We ran r2SCAN meta-GGA on α-MoO3 and found that its atomic volume is 13 Å3/atom. Experimentally, it has a volume of 12.68 Å³/atom (diffraction). When the (0001) surface of Mg4Ti3N4 (P-3m1) is calculated with the study of adsorption in HSE06+D4 (starting from r2SCAN's structures), the chlorine adsorption energy E_ads at the HSE06-D4 level is -2.38 eV, the adsorption energy E_ads of OH calculated using HSE06 with the D4 dispersion correction is -2.24 eV and the E_ads(Cl) − E_ads(OH) (HSE06+D4) is -0.14 eV. When CeZr2N4 (No. 63) is calculated with r2SCAN meta-GGA, the bulk elastic modulus is 205 GPa. We ran r2SCAN meta-GGA on Ni9IrGe2 (No. 65) and found that its atomic volume is 11 Å3/atom.